rev-vdW-DF2 run on Sn2SeTe (P21/m) finished: V/N = 29.8 Å3/atom
GGA-PBE run on TiCoGa5 (P4/mmm), Zr_Ti, 1/4 substitution finished: DOS within ~0.4 eV of E_F = 0.429 states/eV per atom
LDA run on (001) Ni3Sn2Sb2 surface (C2/m), thickness t = 5.1 Å finished: DOS within ~0.2 eV of E_F = 0.582 states/eV per atom
GGA-PBEsol run on chalcopyrite ZnSnP2 (I-42d), neutral P vacancy, 32-atom cell (remark: doubtful: the moment doesn't fit the electron count, so bands are partly filled on this k-mesh) finished: total magnetic moment per cell = 0.778 μB, largest local magnetic moment (spin contribution) = 0.062 μB
r²SCAN run on CoCuAl2, (110) film, ≈10-Å-thick layer (remark: doubtful) finished: spin polarization near the Fermi level = 0.63 %
GGA-PBE run on WMo3N4 (P-3m1), Bi_Mo (site 1 of 2), doped with 8.33% bismuth finished: DOS within ~0.4 eV of E_F = 0.410 states/eV per atom
GGA-PBEsol run on Si4CGe3 (Amm2), neutral Va_Ge (site 2 of 2), 32-atom supercell finished: DOS within ~0.4 eV of E_F = 0.194 states/eV per atom
GGA-PBEsol run on full-Heusler TiAlRu2, neutral Va_Al, 32-atom supercell finished: average nearest-neighbor outward relaxation at the defect site = -0.018 Å, maximum change in position of a host atom = 0.018 Å
PBE+D3(BJ) run on Hf3Se5Te (R3), sheet, 1 monolayer finished: mean nearest-neighbor separation = 2.695 Å, thickness d from the bottommost to the topmost atom = 3.432 Å, unit cell dimension a = 6.518 Å
GGA-PBE run on KNa4Cl5 (C2/m), Cd_Na (site 1 of 2), 1/12 substitution (remark: doubtful: it relaxed to a cell whose proportions differ from the given one's by over 8%) finished: substitution energy E_sub = 3.16 eV
WC run on (100) LaMnRuSi2 surface (I-4m2), thickness t = 4.1 Å (remark: doubtful: it includes the strain energy of another functional's geometry) finished: surface energy per unit area = 2.03 J/m²
GGA-PBE run on (11-20) RuNiGe4 surface (R-3m), thickness t = 6.1 Å finished: WF = 4.35 eV
HSE06 run on WMoS4, Se_S (next to 1 Mo and 2 W) in a sheet, 1/24 substitution finished: calculated maximum bandgap in the neighbourhood of the Fermi energy = 2.404 eV, calculated gap between the highest occupied and lowest unoccupied levels = 2.404 eV
HSE06@PBE run on InGaN2 (R3m), (11-20) surface, 5.1 Å film finished: calculated band gap E_g = 1.41 eV; vs experimental value: In0.5Ga0.5N (alloy, wurtzite, P63mc): band gap = 1.75 eV (film, 295 K, optical absorption)
r²SCAN run on Ni4GeSi3 (Pm) finished: ΔH_f = -0.41 eV/atom
GGA-PBE run on (001) α-elemental tin surface (Fd-3m), H-terminated 10.0 Å slab finished: calculated band gap E_g = 0.45 eV; vs experimental value: bulk Sn (Fd-3m): band gap = 0 eV (at an unstated temperature)
MEAM (force field) run on CoCu (P2/m) finished: arithmetic mean of the Voigt and Reuss shear moduli = 70.31 GPa, E_VRH = 186.4 GPa, ν (Hill average) = 0.326, longitudinal sound speed in the polycrystalline material = 5.578 km s⁻¹, transverse elastic wave velocity in the polycrystal = 2.836 km s⁻¹, θ_D from the mean sound velocity = 417.6 K
PET-MAD-S 1.6+D3(BJ) (machine-learned potential) run on BiSbSTe2 (R3m) finished: minimum optical phonon frequency ω_min at the Γ point (imaginary modes negative) = 44.99 cm-1
GGA-PBE run on epsilon-tantalum(III) nitride (P-62m) finished: V/N = 11.5 Å3/atom; vs experimental value: volume = 11.34 Å³/atom (diffraction)
r2SCAN+D3(BJ)-ATM run on θ-aluminum(III) oxide, neutral F_i, 30-atom supercell finished: total magnetic moment per cell = 1 μB, largest local magnetic moment (spin contribution) = 0.267 μB
GGA-PBEsol run on Mg3Si2GeN6 (P31m) finished: V/N = 11.2 Å3/atom
LDA run on hafnium silicon selenide (P4/nmm), neutral Va_Se, -1% biaxial (001) strain, 24-atom supercell, elemental reference states (remark: doubtful: it includes the strain energy of another functional's geometry) finished: formation enthalpy = 3.91 eV
GGA-PBE run on (110) molybdenum monocarbide surface (F-43m), thickness t = 4.9 Å finished: calculated band gap E_g = 0.00 eV; vs experimental value: bulk MoC (NaCl type, Fm-3m): band gap = 0 eV (a metal, no gap)
r²SCAN run on cubic perovskite BaMoO3, neutral Ba_Mo, 35-atom supercell, elemental reference states finished: formation enthalpy = 1.79 eV